Computed values

Calculations on HgK2SiS2Se2 (C2) with r2SCAN meta-GGA yield a static permittivity of 12.8.
With DFT (PBEsol), we obtain for copper(I) tetracyanoborate (P-43m) (+2.4% biaxial strain in the (111) plane, other dimensions held) a static permittivity of 3.3.
Calculations on CoLaPoO6 (P312) with DFT (PBEsol) (remark: doubtful) yield a static permittivity of 18.7.
Calculations on TlAsF6 (R-3) (-3% biaxial strain in the (11-20) plane) with r2SCAN meta-GGA yield a static permittivity of 8.0.
Calculations on RhZnScO4 (Imma) (+1.5% biaxial strain in the (100) plane) with r2SCAN+D3(BJ) (remark: doubtful) yield a static permittivity of 13.4.
Calculations on Mg6GeO8 (Fm-3m) with DFT (PBEsol) yield a static permittivity of 9.0.
Calculations on Cu2BaS2 (I4_1/amd) with r2SCAN meta-GGA yield a static permittivity of 11.6.
Calculations on CaIn2PbI6 (R3) with r2SCAN meta-GGA yield a static permittivity of 15.5.
With DFT (PBEsol), we obtain for Pb2BaF6 (Immm) a static permittivity of 24.9.
Calculations on SrBiPO6 (P312) (on the lattice of BaBiPO6) with r2SCAN meta-GGA yield a static permittivity of 14.2.
With r2SCAN meta-GGA, we obtain for Al5PAsSb3 (Imm2) (at 3 GPa) (remark: doubtful) a static permittivity of 10.9.
Calculations on NaBrF2 (P63/mmc) with DFT-LDA (remark: doubtful) yield a static permittivity of 5.7.
With r2SCAN+D3(BJ)-ATM, we obtain for orthorhombic zirconium(IV) molybdate (+2% uniaxial strain along [010]) a static permittivity of 11.4.
With r2SCAN meta-GGA, we obtain for MoLa6O12 (R-3) (at 2 GPa) a static permittivity of 28.2.
With r2SCAN meta-GGA, we obtain for radium sulphide (P6_3/mmc) a static permittivity of 11.4.
Calculations on PbMgO2 (Pnma) (at 8 GPa) with r2SCAN meta-GGA yield a static permittivity of 17.7.
Calculations on BiCa2SbO6 (R3) with r2SCAN meta-GGA yield a static permittivity of 18.0.
With DFT (PBEsol), we obtain for ScIn2GaN4 (C2/m) (remark: doubtful) a static permittivity of 64.9.
Measurements on unstrained CuAlS2 (I-42d) find a static permittivity of 7. With r2SCAN+D3(BJ), we obtain for chalcopyrite copper aluminium disulphide (I-42d) (+1% uniaxial strain along [001]) a static permittivity of 7.9.
Measurements on unstrained CuAlO2 (R-3m) find a static permittivity of 5.5 (single crystal, along c, polarized infrared reflectance). Calculations on 2H-copper aluminum dioxide (-3.6% biaxial strain in the (11-20) plane) with r2SCAN meta-GGA yield a static permittivity of 8.9.
With DFT (PBEsol), we obtain for scandium orthoaluminate (P2_1/m) (-3% biaxial strain in the (100) plane) a static permittivity of 9.8.
Calculations on Li2H4O2BrI (Pmm2) (+1% uniaxial strain along [001], other dimensions held) with r2SCAN+D3(BJ) yield a static permittivity of 12.3.
With r2SCAN meta-GGA, we obtain for HfInF5 (Imm2) a static permittivity of 11.7.
Measurements on MoO3 (phase not stated) find a static permittivity of 12 (77 K, at 10 kHz). Calculations on molybdic anhydride (P6_3) with r2SCAN meta-GGA yield a static permittivity of 15.7.